- ZnSe [I4/mmm, No. 139]: HSE06 (remark: doubtful) calculated E_gap 0.5 eV [measured: ZnSe (F-43m): band gap = 2.67 eV (300 K, direct)]
- Ba3ScFe2O9 [P-3m1, No. 164]: HSE06 calculated E_gap 0.0 eV
- AlPd6Te [P4/mmm, No. 123], keeping the ScPd6Te lattice: optB88-vdW calculated E_gap 0.0 eV
- PdGaF6 [C2/m]: PBEsol calculated E_gap 0.0 eV
- Zr2VNi3 [R-3m]: HSE06 calculated E_gap 0.0 eV
- CuFePb [P4/nmm, No. 129]: HSE06 calculated E_gap 0.0 eV
- AgCuCl6 [R-3, No. 148]: HSE06 calculated E_gap 0.0 eV
- AgTaO3 [C2/m], at 1.5 GPa: M08-SO calculated E_gap 6.2 eV
- TaSe2 [R-3m, No. 166], +1.6% (0001) biaxial strain, out-of-plane dimension fixed: LDA calculated E_gap 0.0 eV [measured: unstrained TaSe2 (2H, P63/mmc): band gap = 0 eV (a metal, no gap)]
- CrCo2PdN [P4/mmm, No. 123]: M06-SX calculated E_gap 0.0 eV
- CrIr2 [C2/m, No. 12]: HSE06 calculated E_gap 0.0 eV
- scheelite-type CaMoO4 [I41/a, No. 88], -0.8% (100) biaxial strain: PBEsol calculated E_gap 3.3 eV [measured: unstrained CaMoO4 (tetragonal scheelite, I41/a): band gap = 4.5 eV (single crystal, optical absorption)]